{"formula": "Ba2MgAl3Ge4", "sg": "C222", "case": "point defect Pb_{Al} (5-fold site), 1 in every 9 substituted", "xc": "DFT (LDA)", "remark": "doubtful: it includes the strain energy of another functional's geometry", "substitution energy E_sub [eV]": 0.94}
{"formula": "Sc3Ni7P4", "sg": "C2/m", "case": "neutral point defect v_{Sc} (16-fold site), 28 atoms per supercell, pure elements as reference", "xc": "rMS-RPBEl", "remark": "doubtful: it includes the strain energy of another functional's geometry", "ΔEf [eV]": 3.94}
{"formula": "Cs3IrF6 (010)", "sg": "C2/m", "case": "film thickness 6.4 Å", "xc": "DFT-HSE06", "calculated min. direct gap [eV]": 3.139}
{"formula": "Zr4PtGa3", "sg": "Pmm2", "case": "neutral point defect Ga_{i}, 32-atom host supercell", "xc": "HSE12s", "D(E) averaged from about 0.4 eV below to about 0.4 eV above EF [states/eV per atom]": 0.505}
{"formula": "Ca2PN3", "sg": "Cmce", "case": "(001) surface, 5.6 Å film", "xc": "DFT (LDA)", "IP [eV]": 4.41}
{"formula": "zircon-type thulium orthovanadate (100)", "case": "film thickness 7.1 Å", "xc": "DFT-PBEsol", "maximum local spin moment [μB]": 1.831}
{"formula": "CsAu2P (110)", "sg": "Cmcm", "case": "film thickness 8.7 Å", "xc": "DFT-HSE06", "calculated electronic band gap [eV]": 1.27}
{"formula": "WFe2Al (110)", "sg": "P4/mmm", "case": "film thickness 16.1 Å", "xc": "BLYP", "work function φ [eV]": 4.06}
{"formula": "MnNi5P", "sg": "P4/mmm", "xc": "DFT-r2SCAN", "lattice parameter a [Å]": 3.567, "lattice constant c [Å]": 6.246}
{"formula": "Y2Pd6B", "sg": "R-3m", "xc": "PET-MAD-S 1.6 (machine-learned potential)", "remark": "doubtful", "elastic stiffness constant C44 [GPa]": 35.36, "Hill-averaged Poisson ratio": 0.398, "polycrystalline longitudinal sound velocity [km/s]": 4.146, "polycrystalline transverse sound velocity [km/s]": 1.706, "Debye temperature from elastic constants [K]": 227.0}
{"formula": "Ag4Sn2Se5", "sg": "R-3m", "xc": "DFT-PBEsol", "frequency of the lowest Γ-point optical mode (negative values denote imaginary frequencies) [cm^-1]": 14.14}
{"formula": "BaSr3O4", "sg": "Cmmm", "case": "point defect Y_{Ba}, 1 in every 4 substituted", "xc": "DFT-HSE06", "remark": "doubtful: it includes the strain energy of another functional's geometry", "substitution energy E_sub [eV]": -0.81}
{"formula": "LaRu2Sb2 (101)", "sg": "I4/mmm", "case": "film thickness 4.1 Å", "xc": "DFT-r2SCAN", "surface energy σ [J m⁻²]": 1.13}
{"formula": "ScAuO3", "sg": "Cmmm", "case": "neutral point defect Li_{i}, 30 atoms per supercell, pure elements as reference", "xc": "DFT-r2SCAN", "ΔEf [eV]": -2.08}
{"formula": "stannous sulfide (100)", "sg": "I4/m", "case": "film thickness 11.1 Å", "xc": "WC", "calculated min. direct gap [eV]": 1.510, "expt.": "bulk SnS (orthorhombic alpha, Pnma): smallest direct gap = 1.5 eV"}
{"formula": "K2YBiS4", "sg": "P2/m", "case": "neutral point defect Y_{Bi}, 32 atoms per supercell, pure elements as reference", "xc": "r2SCAN+D3(BJ)-ATM", "ΔEf [eV]": -5.07}
{"formula": "Heusler ScPd2In (110)", "sg": "Fm-3m", "case": "film thickness 4.6 Å", "xc": "r2SCAN+SOC", "work function φ [eV]": 3.84}
{"formula": "cubic dititanium carbide", "case": "point defect As_{Ti}, 1 in every 32 substituted", "xc": "DFT-PBEsol", "substitution energy E_sub [eV]": 3.04}
{"formula": "La2Ni2Pd4B", "sg": "I4/mmm", "xc": "MACE-MPA-0 (machine-learned potential)", "elastic stiffness constant C11 [GPa]": 124.5, "elastic stiffness constant C12 [GPa]": 125.6, "elastic stiffness constant C13 [GPa]": 80.44, "elastic stiffness constant C33 [GPa]": 139.0, "elastic stiffness constant C44 [GPa]": 25.10, "maximum phonon frequency at Γ (simulation cell) [cm^-1]": 541.8}
{"formula": "T′-phase lanthanum copper oxide", "case": "point defect Si_{O} (6-fold site), 1 in every 20 substituted", "xc": "DFT-HSE06", "remark": "doubtful: the cell's symmetry or starting geometry may have kept it from a lower structure", "substitution energy E_sub [eV]": 1.33}
{"formula": "LaCu7O12", "sg": "Im-3", "case": "point defect Zn_{Cu} (6-fold site), 1 in every 14 substituted", "xc": "DFT-HSE06", "remark": "doubtful: it includes the strain energy of another functional's geometry", "substitution energy E_sub [eV]": -2.25}
{"formula": "NaBaAgSnSe4", "sg": "I-4", "xc": "PBEsol+D3(BJ)+SOC", "cell volume per atom [Å³/atom]": 26.6}
{"formula": "Mn2Zr2CGe2 (100)", "sg": "I4/mmm", "case": "film thickness 3.8 Å", "xc": "HSE03", "remark": "doubtful: it includes the strain energy of another functional's geometry", "surface energy σ [J m⁻²]": 1.60}
{"formula": "YHfSb", "sg": "P4/nmm", "case": "(100) surface, 8.5 Å film", "xc": "DFT-r2SCAN", "D(E) averaged from about 0.2 eV below to about 0.2 eV above EF [states/eV per atom]": 1.024}